{"formula": "VP2O7", "sg": "P21/m, monoclinic", "xc": "GGA-PBE", "volume per atom [Å³/atom]": 10.4, "measured": "VP2O7 (P21): volume 12.38 Å³/atom (diffraction)"}
{"formula": "MnKCl3", "sg": "Pnma, orthorhombic", "xc": "r2SCAN+U+rVV10", "volume per atom [Å³/atom]": 24.3}
{"formula": "PaRbF6", "sg": "Cmme, orthorhombic", "xc": "r²SCAN", "volume per atom [Å³/atom]": 18.0, "measured": "volume 17.73 Å³/atom (diffraction)"}
{"formula": "RbMnCl4", "sg": "Amm2", "xc": "r2SCAN+U+rVV10", "volume per atom [Å³/atom]": 28.2}
{"formula": "WOCl2", "sg": "P42/mnm", "xc": "r2SCAN+U", "volume per atom [Å³/atom]": 21.7}
{"formula": "Al3Tl2K2F13", "sg": "P21/c, monoclinic", "xc": "r2SCAN+rVV10", "volume per atom [Å³/atom]": 14.1}
{"formula": "As4Te3", "sg": "R-3m", "xc": "r2SCAN+rVV10", "volume per atom [Å³/atom]": 24.4}
{"formula": "SnTiCa2O6", "sg": "R3, rhombohedral", "xc": "r2SCANh", "volume per atom [Å³/atom]": 12.7}